PBE predicts that Sr₃CuFe₂O₆ in P4/mmm, #123 has an electronic DOS in a window of about ±0.4 eV centered on the Fermi energy of 0.426 states/eV per atom, a spin polarisation in the vicinity of the Fermi level of -58.94 % and a largest single-site spin moment (m_max) of 2.727 μ_B. Experimentally, SiO2 (P42/mnm) has an optical gap of 8.75 eV (single crystal, 290 K, optical absorption threshold). r2SCAN gives SiO2 in Cc a computed minimum direct energy gap of 6.293 eV. SevenNet-l3i5 (machine-learned potential) gives Ti2CN in R-3m a minimum optical phonon frequency ω_min at the Γ point (imaginary modes negative) of 196.5 cm^-1. SevenNet-l3i5+D3(BJ) (machine-learned potential) gives ordered Sn₀.₅Si₀.₅O₂ in P2, #3 (remark: without LO-TO splitting) a highest optical phonon frequency at Γ of 1030 cm^-1. PBEsol predicts that ordered Nb₀.₅Ta₀.₅N in P6̄m2, #187 (P-6m2 order with 62% unlike pairs) has a V/N of 10.6 Å³ per atom. PBEsol gives ordered Hf₀.₂₅Ti₀.₇₅O₂ in P2/m, #10 (-1.5% biaxial strain in the (001) plane, other dimensions held) a harmonic mean of the directional hole effective masses of 2.306 mₑ and a mean in-plane normal stress in the tension-positive convention of -8.425 GPa. GFN1-xTB (tight binding) predicts that Ti₂VC₃ in Immm, #71 (-1% biaxial strain in the (100) plane) has a strain energy per atom of 2.798 meV per atom and a mean in-plane normal stress in the tension-positive convention of -4.726 GPa. PBE predicts that Hg₂Nb₂O₇ pyrochlore (+1% biaxial strain in the (001) plane) has a mean in-plane normal stress in the tension-positive convention of 2.434 GPa. PBEsol gives HfZr₂NbN₄ in Cmmm, #65 (+2.25% biaxial strain in the (001) plane, other dimensions held) a mean distance to the closest neighbouring atom of 2.261 Å, a minimum distance from Nb to its nearest neighbors of 2.306 Å and a longest Nb–neighbour distance in the first coordination sphere of 2.340 Å. PET-MAD-S 1.6 (machine-learned potential) gives ordered YIn₀.₅Ga₁.₅N₃ in P31m, #157 a V/N of 14.3 Å³ per atom. SevenNet-l3i5 (machine-learned potential) predicts that FeCoAu in Pmm2, #25 (remark: without LO-TO splitting) has a highest optical phonon frequency at Γ of 275 cm^-1. GW (G0W0 from PBEsol) gives BaHfO₂S in P4/mmm, #123 a computed bandgap of 3.17 eV. PBEsol gives Sc₂Al₂C₂Sn in R3m, #160 a V/N of 17.1 Å³ per atom. r2SCAN gives ordered PbZr₀.₅Ti₀.₅O₃ in R3m, #160 a V/N of 13.5 Å³ per atom. As measured, ZnO (P63mc) has a bulk modulus of 138.9 GPa (zincite, polycrystal, 298 K, isothermal, 99% dense, ultrasonic interferometry). PET-OMat-S (machine-learned potential) gives wurtzite ZnO in P63mc a bulk elastic modulus of 124 GPa. r2SCAN gives C36 NbCo2 in P63/mmc (at 10 GPa) a ΔV/V of -3.569 %. As measured, CsHgF3 (Pm-3m) has a volume of 19.09 Å³/atom (diffraction). PBE predicts that cubic perovskite CsHgF3 in Pm-3m has a V/N of 20.6 Å³ per atom. Experiment gives unstrained ZnS (zincblende, F-43m) an electron mass of 0.3 m_e (298 K). PBE predicts that zinc-blende ZnS in F4̄3m, #216 (+2.4% biaxial strain in the (001) plane, other dimensions held) has an electron band mass of 0.16 mₑ. MACE-MPA-0 (machine-learned potential) gives AgCuPtSn in F4̄3m, #216 a minimum optical phonon frequency ω_min at the Γ point (imaginary modes negative) of 80.94 cm^-1. MACE-MPA-0 (machine-learned potential) predicts that B-type Sc2O3 in C2/m (+1.5% uniaxial strain along [001]) has a strain energy per atom of 2.155 meV per atom and a uniaxial tensile stress (negative in compression) of 4.016 GPa. PBE0@PBE predicts that K2Te in Fm-3m (+1% biaxial strain in the (110) plane) has a computed bandgap of 3.49 eV. rSCAN gives Hf₃NbC₄ in R3̄m, #166 an electronic DOS in a window of about ±0.2 eV centered on the Fermi energy of 0.227 states/eV per atom. PBEsol predicts that SnGe₅Se₆ in Pm, #6 (+1% biaxial strain in the (001) plane) (remark: doubtful: the gap is so narrow that the bands may be crossed or inverted) has a computed minimum direct energy gap of 0.149 eV. PBE gives InGaPSb in R3m a ΔE_f of -0.22 eV atom⁻¹.